- CaNi3Sb2 in C2/m, (100) surface: PET-MAD E_ads(H2, molecular) (MLIP energies and geometries) -0.31 eV
- Ta3SeI7 in #186: HSE06+D3 magnetic moment 0.00 μB/atom
- 3R-CuInO2: r2SCAN mass per unit volume 6.39 g/cm³, signed distance to the hull of all other phases (positive above) 21 meV/atom, crystal binding energy relative to isolated atoms 4.32 eV/atom
- Be15AlSi16As32 in #82: r2SCAN cell volume per atom 19.1 A^3/atom
- ordered Hf0.5Zr0.5Ru(110) surface in #225: the study of adsorption in HSE06+D4 (starting from r²SCAN's structures) HSE06-D4 Ead of H -1.35 eV
- Rh2VSn in I4/mmm, (112) surface: r2SCAN surface energy 1.53 J/m2
- CdAlSbS in #29: r²SCAN+rVV10 E_form -0.55 eV/atom
- SrAg2Si2 in I4/mmm, (112) surface: the study of adsorption in HSE06+D4 (starting from r²SCAN's structures) HSE06-D4 Ead of H -0.53 eV, adsorption energy E_ads of CO calculated using HSE06 with the D4 dispersion correction -0.75 eV, hydrogen adsorption energy minus CO adsorption energy from HSE06 with the D4 dispersion correction 0.23 eV
- Th3Al4 in Immm: r²SCAN+rVV10 shear modulus 48 GPa, Young's modulus 120 GPa
- SnB2O3F2 in #157: r2SCAN mass per unit volume 4.46 g/cm³, signed distance to the hull of all other phases (positive above) -22 meV/atom, crystal binding energy relative to isolated atoms 5.76 eV/atom
- Sr2Ga2O5(100) surface in #61: r2SCAN ionisation energy 4.88 eV
- Y3Se2 in #62: r2SCAN mass per unit volume 5.73 g/cm³, signed distance to the hull of all other phases (positive above) 89 meV/atom, crystal binding energy relative to isolated atoms 5.01 eV/atom, density of states at the Fermi level 0.41 per eV per atom
- rock-salt TiN in Fm-3m: optB86b-vdW E_form -1.95 eV/atom [lab value: formation enthalpy = -336.07 kJ/mol (298 K)]
- Cd3In2S6 in #156: r²SCAN+rVV10 magnetic moment 0.00 μB/atom
- Cu2AlSe2S in P-3m1, no spin: HSE06 theoretical band gap Eg 0.00 eV
- Sr2ZnAsP in #36: DD-r²SCANH with spin-orbit coupling theoretical band gap Eg 1.44 eV
- layered perovskite Pr2Ti2O7: HSE06 (on a learned potential's structures, which DFT didn't relax again where its forces were small, with any size correction from that potential's own relaxations, and in HSE06's lattice) Em (Cu_i, lowest-barrier path, HSE06) 0.329 eV
- InGaO3 in #148, carriers: electrons: HSE06 smallest principal electron effective mass (HSE06) 0.23 m0, maximum eigenvalue of the electron effective mass tensor at the HSE06 level 0.23 m0, assured electron density-of-states effective mass (HSE06) 0.23 m0, electron complexity factor (HSE06) 1, assured HSE06 conduction-band complexity factor 1, HSE06 minimum same-k energy spacing from the lowest conduction band to the next near the conduction band minimum (up to 5 eV) 3.97 eV
- Li2Rh3B2 in #55: r2SCAN theoretical band gap Eg 0.00 eV
- Ru7B3 in #186: r2SCAN cell volume per atom 11.3 A^3/atom [lab value: volume = 11.37 Å³/atom (diffraction)]
- barium tetragermanate-type BaSi4O9 in #150, interstitial zinc atom (Zn(i)): r²SCAN, against HSE06's band edges donor level below the CBM 2.20 eV, depth of the defect's deepest level from the nearer band edge 2.20 eV
- In31VTe16S32 in #8: r²SCAN+rVV10 mass per unit volume 4.50 g/cm³, signed distance to the hull of all other phases (positive above) 51 meV/atom, crystal binding energy relative to isolated atoms 3.44 eV/atom
- W2Al in I4/mcm: r2SCAN cell volume per atom 15.3 A^3/atom
- WPt(001) surface in #123: r2SCAN work function Φ 4.40 eV